At the MACE-MPA-0 (machine-learned potential) level, TiC3O8 (space group #5) (remark: without LO-TO splitting) shows a maximum zone-center phonon frequency (no LO-TO splitting) of 1136 1/cm.
At the rigid-ion Morse (force field) level, Sr2ZrSnO6 (space group Amm2) shows a VRH shear modulus G of 97.37 GPa, an aggregate Young's modulus Y (VRH) of 244.9 GPa, a Poisson's ratio (Voigt–Reuss–Hill average) of 0.257, a vL (polycrystal) of 7.215 km s⁻¹, a transverse acoustic velocity vT in polycrystalline form of 4.124 km s⁻¹ and a Debye temperature (elastic) of 566.7 K.
According to HSE06+D3(BJ), a sheet of ordered Ge0.5Sn0.5I2 (+1.5% equibiaxial in-plane strain) has a CBM depth below vacuum of 3.9 eV.
At the DFT-PBE level, ScB2As3 (space group #36) (P = 16 GPa) shows a mean atomic volume of 15 Å3/atom.
At the PBE+D4 level, CdO (space group Fm-3m) (remark: doubtful) shows a DOS near EF (about ±0.4 eV) of 0.046 states/eV per atom.
According to DFT (LDA), zinc blende SnC (remark: doubtful) has an average high-frequency dielectric constant of 10.06 and a static refractive index n(0) averaged over directions of 3.173.
At the MACE-MPA-0 (machine-learned potential) level, MoAg (space group #65) (-2.4% strain applied along the [100] axis) shows a lowest zone-center optical phonon frequency (negative if imaginary) of 73.66 1/cm.
According to DFT-PBE, CuAu-ordered CuInS2 (space group P-4m2) has an E_f of -0.5 eV per atom. As measured, CuInS2 (I-42d) has a formation enthalpy of -221.7 kJ/mol.
At the HSE06@PBE level, ordered Al0.75In0.25N (space group #186) ((0001) in-plane biaxial strain of +3%, no out-of-plane cell relaxation) shows a theoretical bandgap energy of 3.5 eV.
According to SevenNet-0 (machine-learned potential), InGa3As2Sb2 (space group #35) has a bulk modulus K of 44 GPa.
According to DFT-r2SCAN, ordered Zr0.5Ti0.5C (space group #187) (remark: doubtful: it includes the strain energy of another functional's geometry) has an E_f of -0.8 eV per atom.
According to SevenNet-l3i5 (machine-learned potential), Ta2WVP4 (space group #156) (remark: without LO-TO splitting) has a maximum zone-center phonon frequency (no LO-TO splitting) of 414 1/cm.
According to DFT-PBEsol, TaNbCN (space group #156) has a DOS near EF (about ±0.2 eV) of 0.500 states/eV per atom, a ⟨vF⟩ of 3.778 10⁵ m/s, a VRH shear modulus G of 195.3 GPa, an aggregate Young's modulus Y (VRH) of 487.3 GPa, a C11 of 575.1 GPa and a C12 of 204.7 GPa.
According to DFT (LDA), In2PAs (space group P-4m2) has a bulk modulus K of 65 GPa.
At the PET-OMAD-S (machine-learned potential) level, KBiSn2O6 (space group #38) (P = 8 GPa) shows a mean atomic volume of 13 Å3/atom.
At the PET-OMat-S (machine-learned potential) level, bcc Fe (space group Im-3m) (started as bcc) shows a mean atomic volume of 11 Å3/atom. Measurements on Fe (Im-3m) find a volume of 11.78 Å³/atom (diffraction).
At the DFT (LDA) level, γ-CuI (space group #216) shows an electron effective mass of 0.13 m_0. As measured, CuI (F-43m) has an electron mass of 0.3 m_e (quoted handbook value).
According to DFT (LDA), ordered Zr0.75Ti0.25O2 (space group #25) has an E_f of -3.7 eV per atom.
According to DFT-PBE, NbTa5C6 (space group P-3m1) has a DOS near EF (about ±0.4 eV) of 0.328 states/eV per atom.
At the PET-OMat-S (machine-learned potential) level, Ru2Rh (space group #15) (-1.2% strain applied along the [001] axis) shows an energy relative to the unstrained structure of 2.303 meV atom⁻¹ and a σ (uniaxial, tension positive) of -4.544 GPa.
At the MACE-MPA-0 (machine-learned potential) level, NaAu3Se2 (space group #164) shows a mean atomic volume of 28 Å3/atom.
At the DFT-PBEsol level, Fe3Ga3N4Cl4 (space group #44) (under biaxial strain of +2.4% in the (001) plane) shows a theoretical bandgap energy of 0.0 eV.
According to MACE-MPA-0 (machine-learned potential), InGaP2 (space group P3m1) (+1.6% biaxial strain in the (0001) plane, other dimensions held) has a lowest zone-center optical phonon frequency (negative if imaginary) of 69.24 1/cm.
According to PW91, Cu2NiSn (space group #38) has a DOS near EF (about ±0.2 eV) of 0.433 states/eV per atom.
According to vdW-DF2, Li2FeO3 (space group #36) has a net spin moment of 0.0 Bohr magnetons per atom.
According to DFT-PBEsol, SnSi4CGe4 (space group #160) has a mean atomic volume of 21 Å3/atom.
According to DFT-PBE, ordered Hg0.5Zn0.5S (space group #156) has an electron effective mass of 0.08 m_0.
According to vdW-DF-C09, CaFeCO2 (space group #123) has a net spin moment of 0.3 Bohr magnetons per atom.
At the DFT-r2SCAN level, GaAl2BN4 (space group #6) shows a directionally averaged hole effective mass (harmonic mean) of 0.678 m_0.
According to MACE-MPA-0+D3(BJ) (machine-learned potential), LaYNb2O8 (space group #5) has a mean atomic volume of 13 Å3/atom.
At the PBE+U level, Cs3Fe2F7 (space group I4/mmm) shows an E_f of -2.8 eV per atom.
At the MACE-MPA-0 (machine-learned potential) level, V4Al2CO (space group #164) shows a mean atomic volume of 13 Å3/atom.